Relaxed structures from a DFT study of As on Zn's site in ZnS (F-43m)

They can include metastable forms and reference structures, such as a clean host or a free molecule. Learned potentials proposed many of the starting structures, and made any amorphous part.

A periodic cell (AsS64Zn63, charge -1), relaxed in r2SCAN:
128
Lattice="-10.7802 0 10.7802 0 10.7802 10.7802 -10.7802 10.7802 0" pbc="T T T"
Zn -5.385 5.38 0.008
Zn -2.697 2.696 0.051
Zn -2.696 5.389 2.694
Zn -10.765 8.046 2.829
Zn -13.545 10.854 2.858
S -4.052 4.047 4.045
S -6.747 6.741 4.036
S -9.405 9.457 4.056
S -12.102 12.177 4.071
Zn -8.091 2.696 5.398
Zn -2.694 2.71 5.399
Zn -10.782 5.346 5.442
Zn -5.402 5.398 5.386
Zn -13.478 8.075 5.404
Zn -8.09 8.093 5.39
Zn -2.703 8.083 5.381
Zn -16.198 10.782 5.433
Zn -10.779 10.786 5.389
S -6.743 4.045 6.74
S -9.43 6.735 6.746
S -4.052 6.734 6.736
S -12.125 9.434 6.743
S -6.745 9.436 6.733
S -14.824 12.136 6.748
S -9.426 12.134 6.742
S -12.125 14.822 6.737
Zn -2.75 10.774 8.032
Zn -10.748 2.68 8.142
Zn -13.478 5.375 8.107
Zn -8.088 5.389 8.099
Zn -2.715 5.365 8.079
Zn -16.171 8.078 8.097
Zn -10.779 8.086 8.089
Zn -5.425 8.072 8.081
Zn -18.835 10.813 8.097
Zn -13.476 10.782 8.086
Zn -8.085 10.785 8.087
Zn -16.174 13.48 8.097
Zn -10.776 13.479 8.087
Zn -5.388 13.471 8.089
S -12.126 6.737 9.441
S -6.744 6.73 9.441
S -14.822 9.434 9.438
S -9.428 9.432 9.438
S -4.113 9.459 9.386
S -12.126 12.129 9.435
S -6.739 12.127 9.444
S -14.827 14.817 9.438
S -9.425 14.822 9.437
S -12.095 17.448 9.373
S -9.414 4.043 9.458
S -17.514 12.15 9.452
Zn -2.39 8.388 10.502
As -0.494 10.191 10.514
Zn -10.776 5.388 10.788
Zn -18.853 8.078 10.782
Zn -13.476 8.087 10.785
Zn -8.075 8.089 10.789
Zn -16.178 10.785 10.783
Zn -10.779 10.782 10.78
Zn -5.398 10.777 10.799
Zn -13.474 13.481 10.784
Zn -8.088 13.474 10.782
Zn -16.118 16.22 10.814
Zn -10.781 16.166 10.788
Zn -18.839 13.505 10.867
S -14.742 17.584 12.031
S -12.119 4.044 12.145
S -14.827 6.74 12.133
S -9.422 6.735 12.136
S -17.534 9.444 12.127
S -12.123 9.431 12.132
S -6.729 9.424 12.146
S -14.821 12.129 12.132
S -9.432 12.123 12.134
S -20.161 12.207 12.143
S -12.127 14.822 12.134
S -6.751 14.825 12.138
S -17.46 14.869 12.145
S -9.458 17.542 12.14
S -4.053 12.122 12.163
S -12.398 20.011 12.548
Zn -18.9 10.858 13.432
Zn -13.501 16.23 13.427
Zn -16.084 18.834 13.425
Zn -16.189 8.102 13.461
Zn -10.773 8.082 13.477
Zn -13.477 10.784 13.475
Zn -8.081 10.776 13.48
Zn -21.483 13.473 13.451
Zn -16.158 13.493 13.493
Zn -10.784 13.479 13.478
Zn -5.409 13.481 13.485
Zn -18.834 16.179 13.488
Zn -8.108 16.185 13.47
S -12.13 6.735 14.818
S -14.828 9.428 14.815
S -9.427 9.429 14.829
S -17.504 12.131 14.824
S -12.123 12.123 14.825
S -6.746 12.127 14.838
S -20.188 14.837 14.83
S -14.796 14.842 14.817
S -9.433 14.819 14.831
S -17.472 17.53 14.809
S -12.134 17.447 14.9
S -14.877 20.202 14.9
Zn -10.775 5.371 16.147
Zn -16.183 10.784 16.155
Zn -10.781 10.775 16.176
Zn -18.854 13.476 16.165
Zn -13.468 13.49 16.167
Zn -16.16 16.168 16.168
Zn -18.832 18.858 16.154
S -12.135 9.419 17.501
S -14.848 12.146 17.478
S -9.434 12.124 17.531
S -17.504 14.817 17.521
S -20.176 17.469 17.457
S -14.821 17.503 17.543
S -17.521 20.206 17.539
S -12.122 14.786 17.567
Zn -10.775 8.007 18.781
Zn -18.856 16.165 18.86
S -20.096 20.058 20.034
S -12.236 12.154 20.151
S -14.822 14.804 20.236
S -17.504 17.492 20.225

A periodic cell (AsS64Zn63, charge -3), relaxed in r2SCAN:
128
Lattice="-10.7802 0 10.7802 0 10.7802 10.7802 -10.7802 10.7802 0" pbc="T T T"
Zn -5.441 2.737 2.733
Zn -2.702 5.396 2.702
Zn -5.426 8.094 2.69
Zn -3.098 0.341 3.099
S -9.439 9.405 4.017
S -4.072 4.074 4.072
S -6.75 6.725 4.053
S -12.138 12.244 4.11
Zn -10.802 10.758 5.315
Zn -2.735 2.733 5.439
Zn -5.428 5.401 5.425
Zn -8.113 8.109 5.372
Zn -2.69 8.092 5.425
Zn -8.168 2.706 5.468
Zn -5.68 0.133 5.679
S -9.444 6.746 6.737
S -4.054 6.725 6.749
S -12.149 9.449 6.704
S -6.73 9.415 6.729
S -9.421 12.098 6.701
S -12.113 14.797 6.729
S -6.779 4.058 6.774
S -14.877 12.193 6.814
Zn -8.128 5.415 8.12
Zn -10.803 8.107 8.057
Zn -5.375 8.108 8.112
Zn -13.499 10.783 8.062
Zn -8.068 10.776 8.068
Zn -10.758 13.441 8.053
Zn -13.501 16.098 8.05
Zn -10.728 18.841 8.128
Zn -5.474 2.705 8.163
S -12.078 17.338 9.306
S -9.448 4.055 9.446
S -6.743 6.744 9.438
S -12.136 6.753 9.428
S -14.839 9.44 9.431
S -9.426 9.429 9.429
S -4.02 9.405 9.436
S -12.126 12.115 9.418
S -6.7 12.098 9.422
S -14.844 14.796 9.438
S -9.39 14.754 9.39
S -17.586 12.137 9.483
Zn -10.74 16.12 10.74
Zn -8.129 18.843 10.727
Zn -13.227 18.856 10.701
Zn -10.786 5.398 10.786
Zn -13.49 8.091 10.775
Zn -8.055 8.106 10.805
Zn -16.226 10.774 10.786
Zn -10.774 10.781 10.774
Zn -5.313 10.759 10.803
Zn -8.053 13.441 10.758
Zn -13.478 13.466 10.778
Zn -16.172 16.163 10.789
Zn -18.939 13.475 10.882
As -11.611 20.333 11.6
S -14.788 17.467 12.035
S -12.14 4.07 12.141
S -14.837 6.741 12.132
S -9.427 6.753 12.137
S -17.552 9.412 12.125
S -12.127 9.432 12.127
S -6.699 9.449 12.15
S -20.261 12.126 12.102
S -14.83 12.109 12.121
S -9.418 12.115 12.127
S -4.111 12.249 12.138
S -17.515 14.838 12.138
S -12.108 14.788 12.108
S -6.731 14.8 12.113
S -9.311 17.343 12.079
Zn -10.713 18.861 13.221
S -13.235 19.957 13.198
Zn -18.96 10.824 13.419
Zn -21.517 13.459 13.422
Zn -13.446 16.206 13.439
Zn -15.923 18.98 13.436
Zn -10.774 8.092 13.491
Zn -13.482 10.779 13.482
Zn -8.061 10.781 13.497
Zn -16.175 13.481 13.476
Zn -10.779 13.466 13.477
Zn -8.054 16.102 13.499
Zn -18.829 16.199 13.505
S -12.131 6.74 14.837
S -14.824 9.414 14.824
S -9.43 9.44 14.839
S -17.51 12.104 14.804
S -12.121 12.109 14.831
S -20.199 14.835 14.82
S -14.8 14.823 14.8
S -9.443 14.8 14.842
S -12.049 17.48 14.784
S -17.454 17.568 14.78
S -6.814 12.193 14.876
S -15.198 20.332 15.21
Zn -13.449 18.967 15.952
Zn -18.848 13.466 16.141
Zn -16.151 16.201 16.143
Zn -16.17 10.786 16.17
Zn -10.787 10.772 16.225
Zn -13.477 13.481 16.174
Zn -21.548 16.157 16.165
Zn -10.799 16.172 16.163
Zn -18.825 18.854 16.163
S -14.804 12.104 17.51
S -17.488 14.81 17.488
S -12.139 14.843 17.511
S -20.191 17.486 17.49
S -14.791 17.558 17.463
S -12.126 9.41 17.552
S -9.483 12.137 17.584
S -17.686 20.216 17.685
Zn -16.141 13.466 18.848
Zn -18.841 16.149 18.841
Zn -13.505 16.196 18.833
Zn -16.167 18.857 18.829
Zn -10.884 13.476 18.934
Zn -13.419 10.824 18.96
Zn -19.051 21.531 19.05
S -14.82 14.834 20.201
S -17.491 17.486 20.193
S -12.101 12.129 20.259
S -20.314 20.166 20.313
Zn -13.422 13.458 21.518
Zn -16.166 16.158 21.549

A periodic cell (AsS64Zn63, charge -2, atomic moments summing to 0.6 μB), relaxed in r2SCAN:
128
Lattice="-10.7802 0 10.7802 0 10.7802 10.7802 -10.7802 10.7802 0" pbc="T T T"
Zn -5.377 5.377 0
Zn -10.709 8.247 2.555
Zn -5.423 2.733 2.715
Zn -2.697 5.396 2.698
Zn -2.897 0.207 2.915
S -6.75 6.743 4.046
S -9.418 9.471 4.049
S -4.057 4.064 4.061
S -12.128 12.211 4.086
Zn -8.119 2.703 5.423
Zn -2.713 2.729 5.43
Zn -5.402 5.413 5.404
Zn -0.003 5.378 5.38
Zn -8.106 8.103 5.383
Zn -2.688 8.105 5.417
Zn -10.802 10.79 5.372
Zn -5.493 0.032 5.493
S -6.747 4.055 6.748
S -9.437 6.743 6.741
S -12.143 9.44 6.728
S -6.737 9.429 6.741
S -9.435 12.126 6.735
S -4.046 6.742 6.752
S -14.848 12.153 6.77
S -12.13 14.828 6.753
Zn -8.119 0.041 8.121
Zn -5.424 2.704 8.123
Zn -8.093 5.407 8.099
Zn -10.791 8.097 8.073
Zn -5.381 8.102 8.11
Zn -13.488 10.782 8.081
Zn -8.083 10.785 8.083
Zn -10.778 13.472 8.085
Zn -13.498 16.149 8.103
Zn -10.841 2.685 8.157
S -9.434 4.065 9.436
S -12.132 6.746 9.431
S -6.738 6.745 9.442
S -14.834 9.437 9.439
S -9.432 9.433 9.434
S -4.049 9.482 9.413
S -12.132 12.123 9.434
S -6.732 12.123 9.436
S -14.843 14.812 9.448
S -9.422 14.807 9.427
S -12.111 17.446 9.387
S -17.542 12.149 9.461
Zn -2.449 8.339 10.637
Zn -10.783 5.392 10.786
Zn -13.483 8.087 10.779
Zn -8.071 8.098 10.793
Zn -16.208 10.779 10.787
Zn -10.781 10.781 10.782
Zn -5.369 10.793 10.807
Zn -18.923 13.476 10.846
Zn -13.48 13.479 10.787
Zn -8.082 13.47 10.778
Zn -16.173 16.176 10.822
Zn -10.781 16.156 10.778
As -11.122 20.381 11.147
S -12.137 4.06 12.138
S -14.831 6.745 12.136
S -9.428 6.746 12.135
S -17.55 9.432 12.131
S -12.132 9.433 12.133
S -6.725 9.442 12.145
S -20.247 12.144 12.098
S -14.832 12.121 12.129
S -9.434 12.125 12.133
S -4.077 12.204 12.139
S -17.523 14.826 12.14
S -12.136 14.818 12.135
S -6.751 14.828 12.13
S -14.812 17.517 12.061
S -9.406 17.461 12.118
S -12.824 19.903 12.841
Zn -18.926 10.864 13.422
Zn -21.51 13.469 13.423
Zn -16.09 18.862 13.45
Zn -16.196 8.105 13.467
Zn -10.777 8.088 13.483
Zn -13.481 10.788 13.482
Zn -8.079 10.784 13.488
Zn -16.17 13.492 13.484
Zn -10.79 13.481 13.48
Zn -18.854 16.176 13.492
Zn -13.475 16.249 13.462
Zn -8.1 16.157 13.491
S -12.136 6.748 14.833
S -14.824 9.425 14.825
S -9.436 9.438 14.834
S -17.507 12.126 14.821
S -12.127 12.122 14.833
S -6.766 12.154 14.847
S -20.211 14.827 14.827
S -14.81 14.842 14.811
S -9.442 14.811 14.84
S -17.5 17.532 14.814
S -12.076 17.494 14.841
S -14.977 20.244 14.978
Zn -13.465 18.863 16.108
Zn -16.172 10.788 16.171
Zn -10.784 10.78 16.208
Zn -18.861 13.472 16.157
Zn -13.482 13.495 16.168
Zn -16.168 16.174 16.165
Zn -10.807 16.159 16.188
Zn -18.856 18.862 16.17
S -12.13 9.435 17.548
S -14.823 12.131 17.504
S -9.459 12.151 17.544
S -17.51 14.81 17.512
S -12.135 14.817 17.533
S -20.199 17.477 17.481
S -14.818 17.523 17.509
S -17.569 20.214 17.572
Zn -13.423 10.873 18.918
Zn -16.158 13.472 18.862
Zn -18.856 16.163 18.856
Zn -13.486 16.172 18.859
Zn -21.532 18.833 18.852
Zn -16.173 18.861 18.86
S -20.104 20.11 20.098
S -14.822 14.822 20.215
S -17.485 17.478 20.204
S -12.093 12.127 20.261
Zn -13.421 13.461 21.515
Zn -18.86 18.838 21.533

A periodic cell (AsS64Zn63, atomic moments summing to 0.6 μB), relaxed in r2SCAN:
128
Lattice="-10.7802 0 10.7802 0 10.7802 10.7802 -10.7802 10.7802 0" pbc="T T T"
As -10.395 10.358 0.383
Zn -2.786 0.036 2.749
Zn -0.047 2.744 2.725
Zn -2.698 5.392 2.693
Zn -8.035 10.771 2.744
S -4.044 4.041 4.043
S -6.739 6.738 4.041
S -9.438 9.429 4.046
S -12.138 12.124 4.046
Zn -5.389 0.005 5.391
Zn -2.698 2.702 5.395
Zn -5.391 5.392 5.389
Zn -8.086 8.083 5.393
Zn -2.695 8.084 5.388
Zn -10.784 10.778 5.395
Zn -5.366 10.774 5.414
Zn -8.083 13.47 5.392
Zn -10.779 16.165 5.387
S -6.737 4.042 6.736
S -9.433 6.732 6.735
S -4.043 6.736 6.737
S -12.131 9.426 6.738
S -6.74 9.428 6.739
S -14.824 12.13 6.736
S -9.436 12.125 6.737
S -12.127 14.824 6.738
Zn -8.031 0.038 7.996
Zn -5.385 2.702 8.081
Zn -8.087 5.392 8.082
Zn -2.696 5.393 8.084
Zn -10.779 8.082 8.085
Zn -5.393 8.084 8.084
Zn -13.477 10.78 8.082
Zn -8.085 10.78 8.085
Zn -10.783 13.474 8.085
Zn -5.381 13.466 8.085
Zn -8.076 16.156 8.082
S -9.439 4.045 9.419
S -12.127 6.734 9.433
S -6.736 6.729 9.434
S -14.822 9.426 9.429
S -9.43 9.426 9.433
S -4.049 9.433 9.424
S -17.513 12.124 9.423
S -12.127 12.12 9.433
S -6.739 12.122 9.435
S -14.822 14.824 9.433
S -9.435 14.818 9.432
S -12.128 17.524 9.433
Zn -8.053 2.746 10.732
Zn -10.78 5.387 10.78
Zn -2.764 8.047 10.758
Zn -13.475 8.082 10.781
Zn -8.083 8.081 10.782
Zn -16.164 10.777 10.776
Zn -10.779 10.775 10.781
Zn -5.39 10.776 10.782
Zn -13.475 13.474 10.777
Zn -8.085 13.473 10.78
Zn -5.358 16.134 10.779
Zn -16.173 16.165 10.781
Zn -10.782 16.167 10.778
S -12.141 4.044 12.121
S -14.824 6.732 12.127
S -9.434 6.73 12.127
S -17.514 9.429 12.122
S -12.127 9.426 12.13
S -6.737 9.427 12.13
S -14.823 12.125 12.124
S -9.432 12.121 12.128
S -4.057 12.139 12.125
S -17.507 14.821 12.129
S -12.128 14.819 12.125
S -6.74 14.823 12.126
S -14.845 17.487 12.143
S -9.435 17.515 12.124
S -20.096 12.259 12.242
S -12.323 20.067 12.301
Zn -8.09 5.383 13.47
Zn -16.167 8.083 13.475
Zn -10.778 8.082 13.477
Zn -13.475 10.78 13.475
Zn -8.082 10.78 13.478
Zn -16.168 13.47 13.477
Zn -10.78 13.474 13.475
Zn -5.398 13.482 13.474
Zn -13.479 16.156 13.484
Zn -8.088 16.17 13.473
Zn -10.789 18.808 13.531
Zn -16.18 18.858 13.481
S -12.126 6.729 14.824
S -14.821 9.427 14.821
S -9.43 9.428 14.824
S -12.125 12.123 14.821
S -6.735 12.127 14.826
S -20.212 14.82 14.833
S -14.823 14.807 14.828
S -9.434 14.823 14.82
S -17.521 17.496 14.819
S -17.485 12.122 14.856
S -12.139 17.469 14.867
S -14.853 20.195 14.854
Zn -10.779 10.777 16.171
Zn -13.475 13.467 16.179
Zn -8.086 13.482 16.162
Zn -10.782 16.135 16.201
Zn -16.169 16.162 16.172
Zn -18.86 18.858 16.161
Zn -13.481 18.853 16.18
S -12.135 9.432 17.512
S -14.812 12.115 17.529
S -9.435 12.139 17.504
S -17.512 14.806 17.517
S -12.125 14.799 17.53
S -20.198 17.488 17.497
S -14.816 17.495 17.525
S -17.487 20.195 17.488
Zn -10.802 8.047 18.799
Zn -13.439 10.808 18.901
Zn -10.813 13.436 18.899
Zn -13.47 16.151 18.871
Zn -16.161 18.853 18.86
S -20.039 20.068 20.02
S -12.103 12.099 20.238
S -14.81 14.799 20.215
S -17.473 17.468 20.202
Zn -13.442 13.436 21.527
Zn -18.807 18.807 21.552

A periodic cell (AsS64Zn63, charge +2, atomic moments summing to 0.7 μB), relaxed in r2SCAN:
128
Lattice="-10.7802 0 10.7802 0 10.7802 10.7802 -10.7802 10.7802 0" pbc="T T T"
Zn -5.391 5.39 0.005
Zn -2.764 2.762 0.08
Zn -8.024 8.022 0.062
Zn -5.41 2.71 2.706
Zn -8.076 5.38 2.703
Zn -2.709 5.411 2.707
Zn -5.378 8.076 2.704
Zn -2.767 0.073 2.766
Zn -0.08 2.764 2.764
Zn -10.718 8.022 2.757
Zn -8.026 10.708 2.754
S -4.043 4.042 4.042
S -6.739 6.738 4.041
S -9.438 9.432 4.056
S -12.128 12.124 4.063
Zn -5.39 0.006 5.39
Zn -8.074 2.71 5.37
Zn -2.708 2.709 5.408
Zn -10.774 5.39 5.389
Zn -5.391 5.393 5.39
Zn -0.007 5.39 5.39
Zn -13.474 8.086 5.404
Zn -8.076 8.076 5.402
Zn -2.706 8.075 5.375
Zn -10.781 10.78 5.425
Zn -5.39 10.772 5.39
Zn -8.089 13.47 5.404
S -6.738 4.042 6.737
S -9.437 6.736 6.735
S -4.042 6.738 6.738
S -12.13 9.428 6.742
S -6.737 9.433 6.736
S -14.824 12.123 6.737
S -9.432 12.126 6.744
S -12.125 14.824 6.738
Zn -8.014 0.073 8.013
Zn -10.699 2.763 8.016
Zn -0.066 8.019 8.02
Zn -2.758 10.702 8.022
Zn -5.372 2.71 8.072
Zn -13.472 5.402 8.088
Zn -8.072 5.411 8.071
Zn -2.705 5.379 8.075
Zn -16.157 8.086 8.086
Zn -10.777 8.089 8.088
Zn -5.405 8.075 8.074
Zn -13.473 10.784 8.088
Zn -8.089 10.775 8.088
Zn -10.785 13.473 8.089
Zn -5.404 13.47 8.089
Zn -8.087 16.153 8.087
S -9.434 4.062 9.434
S -12.13 6.74 9.43
S -6.736 6.735 9.437
S -14.819 9.428 9.43
S -9.433 9.43 9.433
S -4.059 9.432 9.437
S -17.498 12.124 9.433
S -12.127 12.124 9.433
S -6.744 12.126 9.432
S -14.822 14.823 9.436
S -9.432 14.816 9.432
S -12.125 17.503 9.436
Zn -8.016 2.763 10.7
Zn -2.76 8.02 10.715
Zn -10.781 5.428 10.78
Zn -5.39 5.39 10.774
Zn -13.473 8.089 10.784
Zn -8.088 8.089 10.777
Zn -16.136 10.78 10.78
Zn -10.78 10.78 10.78
Zn -5.426 10.78 10.78
Zn -13.471 13.473 10.775
Zn -8.09 13.473 10.784
Zn -10.78 16.14 10.78
As -10.78 21.55 10.781
S -12.127 4.061 12.126
S -14.826 6.736 12.124
S -9.43 6.74 12.13
S -17.504 9.433 12.123
S -12.127 9.43 12.127
S -6.742 9.428 12.13
S -20.206 12.144 12.135
S -14.817 12.126 12.128
S -9.433 12.124 12.127
S -4.063 12.124 12.127
S -17.519 14.817 12.134
S -12.128 14.816 12.128
S -6.739 14.824 12.124
S -14.823 17.513 12.137
S -9.436 17.504 12.124
S -12.167 20.185 12.163
Zn -8.088 5.402 13.472
Zn -10.784 8.089 13.472
Zn -5.404 8.086 13.474
Zn -13.472 10.775 13.471
Zn -8.088 10.784 13.472
Zn -16.157 13.47 13.471
Zn -10.776 13.473 13.47
Zn -13.474 16.153 13.473
S -12.124 6.735 14.825
S -14.824 9.433 14.823
S -9.43 9.428 14.818
S -17.521 12.13 14.82
S -12.129 12.126 14.816
S -6.737 12.123 14.823
S -20.206 14.818 14.822
S -14.824 14.817 14.825
S -9.436 14.824 14.822
S -17.517 17.512 14.824
S -12.137 17.513 14.823
S -14.825 20.201 14.825
Zn -10.78 10.78 16.134
Zn -8.087 8.086 16.156
Zn -13.471 13.47 16.156
Zn -16.171 16.169 16.17
S -12.124 9.432 17.501
S -14.82 12.13 17.521
S -9.433 12.124 17.497
S -17.516 14.817 17.517
S -12.134 14.817 17.519
S -20.204 17.513 17.517
S -14.823 17.511 17.518
S -17.516 20.201 17.516
S -12.132 12.137 20.208
S -14.821 14.817 20.207
S -17.518 17.513 20.204
S -20.178 20.186 20.174

A periodic cell (AsS27Zn26, charge -1), relaxed in r2SCAN with forces of up to 0.11 eV/Å left:
54
Lattice="-8.0852 0 8.0852 0 8.0852 8.0852 -8.0852 8.0852 0" pbc="T T T"
Zn -2.666 2.686 0.036
As -0.477 0.405 0.551
Zn -2.655 0.046 2.648
Zn -0.04 2.68 2.658
S -4.025 4.035 4.021
S -6.735 6.734 4.002
S -9.422 9.424 4.062
Zn -8.012 2.679 5.345
Zn -5.375 5.404 5.344
Zn -8.077 8.082 5.38
Zn -10.763 10.776 5.38
S -6.704 4.043 6.704
S -9.412 6.716 6.72
S -4.023 6.715 6.72
S -12.097 9.402 6.69
S -6.72 9.411 6.723
S -9.403 12.108 6.699
Zn -5.318 2.697 7.997
Zn -10.799 13.384 8.028
Zn -8.066 5.384 8.068
Zn -10.77 8.078 8.065
Zn -5.378 8.075 8.074
Zn -8.073 10.78 8.069
S -9.427 4.08 9.427
S -12.12 6.718 9.399
S -6.714 6.712 9.416
S -9.411 9.411 9.415
S -4.065 9.428 9.421
S -12.121 12.075 9.413
S -6.711 12.118 9.402
S -14.628 9.61 9.527
S -9.654 14.534 9.618
Zn -10.775 5.418 10.767
Zn -13.433 8.073 10.752
Zn -8.064 8.074 10.77
Zn -10.767 10.762 10.771
Zn -5.391 10.783 10.759
Zn -8.058 13.401 10.788
Zn -13.447 13.45 10.779
S -9.401 6.713 12.119
S -12.105 9.4 12.132
S -6.696 9.406 12.103
S -14.812 12.106 12.11
S -9.41 12.072 12.142
S -12.104 14.803 12.105
Zn -10.747 8.055 13.451
Zn -13.458 10.789 13.459
Zn -16.066 13.494 13.48
Zn -10.78 13.459 13.453
Zn -13.465 16.074 13.461
S -9.496 9.542 14.705
S -12.108 12.108 14.815
S -14.778 14.812 14.769
Zn -13.489 13.5 16.065

A periodic cell (AsS27Zn26, charge -3), relaxed in r2SCAN with forces of up to 0.12 eV/Å left:
54
Lattice="-8.0852 0 8.0852 0 8.0852 8.0852 -8.0852 8.0852 0" pbc="T T T"
Zn -2.689 5.398 2.741
Zn -0.369 3.086 3.155
S -6.717 6.695 3.979
S -4.046 4.018 4.052
S -9.512 9.353 4.052
Zn -8.074 8.018 5.317
Zn -5.441 5.388 5.384
Zn -10.731 10.799 5.387
Zn -0.085 5.751 5.778
S -11.95 9.29 6.576
S -6.705 3.971 6.701
S -9.396 6.589 6.651
S -4.061 6.7 6.721
S -6.755 9.363 6.699
S -9.456 12.145 6.791
Zn -13.38 10.528 7.937
Zn -10.7 7.975 8.013
Zn -2.705 10.671 8.013
Zn -8.087 5.245 8.08
Zn -5.42 8.007 8.075
Zn -8.069 10.765 8.055
Zn -10.756 13.527 8.168
As -14.913 9.004 8.862
S -12.029 12.015 9.277
S -9.562 4.019 9.427
S -12.004 6.61 9.362
S -6.756 6.611 9.426
S -9.38 9.341 9.394
S -4.092 9.367 9.432
S -6.718 12.098 9.412
S -9.415 14.836 9.414
S -14.605 10.673 10.416
Zn -13.504 8.037 10.491
Zn -10.802 10.695 10.725
Zn -13.704 12.997 10.654
Zn -8.149 13.487 10.724
Zn -10.826 16.021 10.736
Zn -8.066 8.001 10.799
Zn -5.404 10.744 10.782
S -12.162 9.329 12.048
S -12.207 14.626 12.005
S -6.713 9.352 12.126
S -9.411 12.018 12.072
S -9.476 6.766 12.195
S -15.007 12.462 12.589
Zn -13.586 10.751 13.296
Zn -10.821 13.373 13.376
Zn -13.425 16.005 13.435
Zn -10.831 8.188 13.498
Zn -8.132 10.683 13.521
S -9.439 9.359 14.834
S -12.147 12.02 14.755
S -14.736 15.005 15.027
Zn -13.442 13.447 16.072

A periodic cell (AsS27Zn26, charge -3), relaxed in r2SCAN with forces of up to 0.13 eV/Å left:
54
Lattice="-8.0852 0 8.0852 0 8.0852 8.0852 -8.0852 8.0852 0" pbc="T T T"
Zn -8.022 5.698 2.415
Zn -5.27 2.78 2.621
S -3.999 4.055 4.093
S -6.726 6.746 4.054
S -9.43 9.411 4.091
Zn -7.691 3.132 5.059
Zn -5.45 5.343 5.397
Zn -10.676 5.378 5.385
Zn -8.065 8.087 5.435
Zn -5.354 10.708 5.437
Zn -13.416 8.046 5.494
Zn -10.737 10.788 5.458
Zn -8.015 13.484 5.485
Zn -2.893 7.829 5.662
S -9.387 6.723 6.817
S -12.052 9.431 6.83
S -6.749 9.411 6.844
S -9.435 12.131 6.845
S -6.702 4.031 6.858
S -4.28 6.517 6.944
Zn -2.534 10.456 8.02
Zn -8.05 5.393 8.229
Zn -10.715 8.092 8.194
Zn -13.464 10.704 8.241
Zn -8.083 10.793 8.192
Zn -5.506 8.002 8.27
Zn -10.827 13.433 8.275
S -9.516 14.983 9.32
S -9.428 3.945 9.438
S -12.086 6.683 9.439
S -14.872 9.348 9.39
S -6.652 12.19 9.389
S -4.071 9.398 9.466
S -9.416 9.455 9.573
S -12.113 12.018 9.629
S -6.84 6.737 9.656
Zn -13.532 8.107 10.704
Zn -10.717 5.338 10.751
Zn -16.095 10.706 10.757
Zn -13.508 13.451 10.849
Zn -10.801 16.134 10.811
Zn -10.718 10.724 11.14
Zn -8.404 8.466 11.451
S -9.283 12.506 11.893
S -6.417 9.5 12.114
S -9.505 6.58 12.232
S -12.261 9.223 12.211
S -14.823 12.042 12.204
S -12.1 14.785 12.192
S -9.403 9.869 13.225
S -11.94 11.981 14.797
S -14.703 14.755 14.837
As -9.317 8.704 15.208
Zn -13.319 13.419 16.019

A periodic cell (AsS27Zn26, charge -2, atomic moments summing to 0.6 μB), relaxed in r2SCAN with forces of up to 0.10 eV/Å left:
54
Lattice="-8.0852 0 8.0852 0 8.0852 8.0852 -8.0852 8.0852 0" pbc="T T T"
Zn -7.994 5.589 2.442
Zn -5.412 2.711 2.701
Zn -2.822 0.166 2.781
S -6.757 6.773 4.018
S -4.069 4.065 4.054
S -9.459 9.485 4.065
Zn -5.333 0.162 5.336
Zn -2.736 2.706 5.409
Zn -5.442 5.429 5.383
Zn -8.118 8.103 5.368
Zn -0.102 5.53 5.606
S -6.764 4.077 6.743
S -9.465 6.765 6.738
S -4.072 6.751 6.719
S -6.756 9.424 6.735
S -12.151 9.49 6.785
S -9.511 12.061 6.782
Zn -10.698 2.683 8.032
Zn -13.412 5.363 8.095
Zn -8.11 5.421 8.09
Zn -2.801 5.373 8.091
Zn -10.827 8.098 8.098
Zn -5.393 8.094 8.092
Zn -8.114 10.752 8.095
As -8.127 14.891 8.098
Zn -5.522 2.683 8.169
S -14.924 9.427 9.416
S -4.076 9.496 9.41
S -6.708 12.059 9.401
S -9.449 4.079 9.457
S -12.148 6.748 9.469
S -6.756 6.76 9.453
S -9.456 9.417 9.463
S -12.235 12.084 9.473
S -9.935 14.655 9.774
Zn -13.541 8.2 10.735
Zn -10.78 5.432 10.81
Zn -8.096 8.096 10.83
Zn -16.112 10.809 10.761
Zn -10.795 10.834 10.82
Zn -13.519 13.483 10.846
S -12.139 9.448 12.144
S -6.77 9.492 12.137
S -9.39 12.163 12.09
S -12.157 14.869 12.15
S -9.456 6.764 12.18
S -14.894 12.154 12.181
Zn -10.774 13.477 13.419
Zn -13.491 10.825 13.461
Zn -8.202 10.82 13.523
Zn -10.742 8.191 13.56
S -14.4 14.66 14.526
S -12.058 12.085 14.805
S -9.366 9.429 14.88

A periodic cell (AsS27Zn26, charge -2, atomic moments summing to 0.6 μB), relaxed in r2SCAN:
54
Lattice="-8.0852 0 8.0852 0 8.0852 8.0852 -8.0852 8.0852 0" pbc="T T T"
Zn -2.833 0.175 2.747
Zn -5.433 2.811 2.663
Zn -8.146 5.467 2.684
S -4.062 4.113 4.038
S -6.761 6.791 4.008
S -9.458 9.489 4.033
Zn -5.364 0.162 5.283
Zn -2.725 2.736 5.375
Zn -8.136 2.812 5.404
Zn -5.394 5.502 5.378
Zn -8.11 8.118 5.364
Zn -1.873 7.596 6.246
S -6.721 4.137 6.729
S -9.468 6.772 6.721
S -12.152 9.491 6.727
S -6.749 9.451 6.725
S -9.465 12.099 6.728
S -4.031 6.747 6.788
Zn -13.478 5.459 8.039
As -8.264 14.979 7.966
Zn -5.535 2.66 8.115
Zn -10.775 2.804 8.055
Zn -8.102 5.442 8.082
Zn -10.822 8.125 8.078
Zn -5.385 8.127 8.081
Zn -8.1 10.793 8.081
Zn -10.918 13.372 8.134
S -12.16 6.784 9.43
S -6.74 6.781 9.446
S -14.9 9.379 9.375
S -9.456 9.452 9.436
S -4.096 9.547 9.41
S -6.774 12.191 9.403
S -9.456 4.138 9.465
S -12.227 12.016 9.466
S -9.888 14.664 9.753
Zn -8.064 2.672 10.657
Zn -5.404 5.389 10.784
Zn -10.792 5.505 10.807
Zn -8.1 8.133 10.807
Zn -13.48 8.288 10.778
Zn -10.871 10.728 10.871
S -6.77 9.549 12.093
S -14.804 12.024 12.06
S -9.469 12.146 12.111
S -12.169 14.872 12.114
S -9.388 6.755 12.172
S -12.045 9.324 12.228
Zn -13.392 10.732 13.407
Zn -16.132 13.38 13.378
Zn -10.818 13.503 13.443
S -14.541 14.681 14.433
S -12.145 12.15 14.802
S -9.333 9.693 14.934
